Q: What does HSE06@PBE give for In2Sb2SeTe5 [Cm]?
A: The calculated band gap is 0.7 eV.

Task: estimate the HSEsol result for chalcopyrite CdGeAs2 [I-42d].
Answer: calculated band gap 0.4 eV
In the lab, it shows a band gap of 0.57 eV.

Q: What does PBE give for the (010) surface plane of PtNiSi2 [Pmc2_1] (film 5.9 angstroms in thickness)?
A: The calculated band gap is 0.0 eV.

Q: What does RPBE give for the (001) surface plane of RuCoNi [P2_1/m] (film 12.3 angstroms in thickness)?
A: The calculated band gap is 0.0 eV.

Task: estimate the MS2 result for a (111) thin film of Sc3Al (thickness ≈ 10 Å, Zr substituted for the outermost Sc).
Answer: calculated band gap 0.0 eV

Task: estimate the HSE06@PBE result for the (101) surface plane of tetragonal GeO2 (film 9.7 angstroms in thickness).
Answer: calculated band gap 3.4 eV
Experimentally, bulk GeO2 (rutile, P42/mnm) has a band gap of 4.68 eV.

Task: estimate the HSE06@PBE result for a 2D sheet of SnPtS4 [P2/m] (2L).
Answer: calculated band gap 2.0 eV

Task: estimate the PBEsol result for the (110) surface plane of NbAs [I4_1md] (film 7.3 angstroms in thickness).
Answer: calculated band gap 0.0 eV
As measured, bulk NbAs (I41md) has a band gap of 0 eV (a metal, no gap).

Q: What does PBEsol give for a (001) thin film of NiSi (thickness ≈ 9 Å, Pd substituted for the outermost Ni)?
A: The calculated band gap is 0.0 eV.

Task: estimate the HSE06@PBE result for a (11-20) film of Cd2PCl (about 9 Å thick (on the ordered crystal's own axes), with As for the outermost P).
Answer: calculated band gap 1.6 eV

Q: What does PBEsol give for MgCd3Se2Te2 [P3m1]?
A: The calculated band gap is 0.3 eV.

Task: estimate the r2SCAN result for the (010) surface plane of ordered Ta0.5Nb0.5C [C2/m] (film 6.3 angstroms in thickness).
Answer: calculated band gap 0.0 eV

Q: What does PBEsol give for a (001) thin film of NiP2 (around 14 Å in thickness)?
A: The calculated band gap is 0.0 eV.

Q: What does PBEsol give for the (001) surface of MgFe2O3 [I4/mmm] (12.9 Å film)?
A: The calculated band gap is 0.0 eV.

Q: What does WC give for a (001) film of ScS (about 8 Å thick, with Sn for the outermost Sc)?
A: The calculated band gap is 0.0 eV.

Task: estimate the PBE result for the (11-20) surface plane of In3P2As [P3m1] (film 4.2 angstroms in thickness).
Answer: calculated band gap 1.7 eV

Q: What does PBE0@PBE give for Ag4Mg2Ge2Te5S3 [P1]?
A: The calculated band gap is 1.8 eV.

Task: estimate the PBEsol result for the (10-10) surface plane of cinnabar-type CdTe [P3_221] (film 13.3 angstroms in thickness).
Answer: calculated band gap 1.1 eV
Experimentally, bulk CdTe (cubic, F-43m) has a band gap of 1.44 eV (direct).

Task: estimate the r2SCAN result for the (11-20) surface plane of KCrS2 [R-3m] (film 7.2 angstroms in thickness).
Answer: calculated band gap 0.6 eV

Task: estimate the HSE06 result for the (001) surface plane of orthorhombic CaBr2 (film 4.3 angstroms in thickness).
Answer: calculated band gap 6.0 eV

Task: estimate the PBEsol result for the (110) surface plane of Na3Cl2Br [I4/mmm] (film 11.4 angstroms in thickness).
Answer: calculated band gap 4.6 eV

Q: What does LDA give for the (0001) surface plane of PaPt3 [P6_3/mmc] (film 7.5 angstroms in thickness)?
A: The calculated band gap is 0.0 eV.

Task: estimate the HSE06@PBE result for GaAl2P3 [P3m1].
Answer: calculated band gap 2.3 eV

Task: estimate the PBE result for zinc blende Si0.5Ge0.5.
Answer: calculated band gap 0.6 eV
Measurements on Si0.5Ge0.5 (alloy, amorphous) find an optical gap of 1.45 eV (film, hydrogenated a-Si,Ge:H, about 50 at.% Ge, glow discharge, Tauc plot).